First-principles data

WC run on TiCoPtAl in F-43m, ε_[001] = +2.4%, uniaxial finished: V/N = 13.7 A^3/atom
HSE06+D3 run on C₄H₈N₂S₃ in P2₁, at 3 GPa finished: V/N = 9.8 A^3/atom
r2SCAN meta-GGA run on titanite-type CaGe₂O₅ in C2/c finished: V/N = 11.5 A^3/atom; vs expt.: CaGe2O5 (P1): volume 11.28 Å³/atom (diffraction)
MS0 run on Hf5MoIr4 in P4/mmm finished: V/N = 17.1 A^3/atom
HSEsol run on Co₂NiSn in P4/mmm finished: V/N = 13.0 A^3/atom
r2SCAN+rVV10 run on NbRuN in P4/nmm finished: V/N = 12.1 A^3/atom
r2SCAN meta-GGA run on PbBiSbB₂O₇ in R3 finished: V/N = 13.6 A^3/atom
r2SCAN meta-GGA run on Ag₂InSbSe₄ in I-4m2 finished: V/N = 23.1 A^3/atom
SCAN+rVV10 run on CSe2 in Cmce, at 0.5 GPa finished: V/N = 26.8 A^3/atom
r2SCAN meta-GGA run on MoO₃ in P6₃ finished: V/N = 12.2 A^3/atom; vs expt.: MoO3 (Pnma): volume 12.69 Å³/atom (diffraction)
DFT (PBEsol) run on HfRh5 in Cmmm finished: V/N = 14.5 A^3/atom
PET-OMat-S (machine-learned potential) run on Al₆Te₂S in C2/m finished: V/N = 21.7 A^3/atom
r2SCAN-L run on MgCdSe2 in Amm2 finished: V/N = 28.7 A^3/atom
DFT (PBEsol) run on BaGa₄O₇ in Pmn2₁, ε_biax = +0.5% in the (001) plane finished: V/N = 14.3 A^3/atom
OFR2 run on face-centered cubic Ni, ε_[111] = +1.5%, uniaxial finished: V/N = 10.5 A^3/atom; vs expt.: unstrained Ni (Fm-3m): volume 10.94 Å³/atom (293 K, diffraction)
HSE12 run on CaIr₂Sn₇ in I4/mmm finished: V/N = 23.1 A^3/atom
DFT (PBEsol) run on WCoGe in Pnma finished: V/N = 13.1 A^3/atom
r2SCAN meta-GGA run on pyrite-type PtO₂ finished: V/N = 10.0 A^3/atom
HSE06 hybrid DFT run on MgHg₂Zn₂Se₅ in I-4m2 finished: V/N = 26.2 A^3/atom
DFT (PBEsol) run on ZrTiVN₃ in P3m1, ε_biax = -4.5% in the (11-20) plane finished: V/N = 9.3 A^3/atom
r2SCAN meta-GGA run on MnGa2Al6 in P-62m finished: V/N = 15.4 A^3/atom
PET-OMat-S (machine-learned potential) run on RhCo₆ in C2/m, ε_biax = +0.5% in the (001) plane finished: V/N = 11.5 A^3/atom
DFT (PBEsol) run on FeSi₅ in I4/mcm finished: V/N = 12.9 A^3/atom
DFT (PBEsol) run on Mg₂RuH₆ in Fm-3m, at 12 GPa finished: V/N = 7.0 A^3/atom
r2SCAN meta-GGA run on RbCrSe₂ in R-3m finished: V/N = 24.8 A^3/atom
DFT (PBEsol) run on Y4AgZn in P4/mmm finished: V/N = 25.5 A^3/atom
DFT (PBEsol) run on MgH2 in Fm-3m finished: V/N = 8.8 A^3/atom; vs expt.: MgH2 (P42/mnm): volume 10.27 Å³/atom (diffraction)
SevenNet-0 (machine-learned potential) run on Sc₂InN in R-3m, ε_[0001] = +2%, uniaxial finished: V/N = 17.5 A^3/atom
HSE06 hybrid DFT run on NbRh₂ in I4/mmm finished: V/N = 14.9 A^3/atom
MACE-MPA-0 (machine-learned potential) run on Ru3Pt2Ni in C2/m finished: V/N = 14.1 A^3/atom
r2SCAN meta-GGA run on In4Ga2AlAs7 in C2, -0.8% biaxial strain in the (001) plane finished: V/N = 25.6 A^3/atom
HSEsol run on elpasolite Cs₂KCrF₆ finished: V/N = 17.7 A^3/atom; vs expt.: volume 18.25 Å³/atom (diffraction)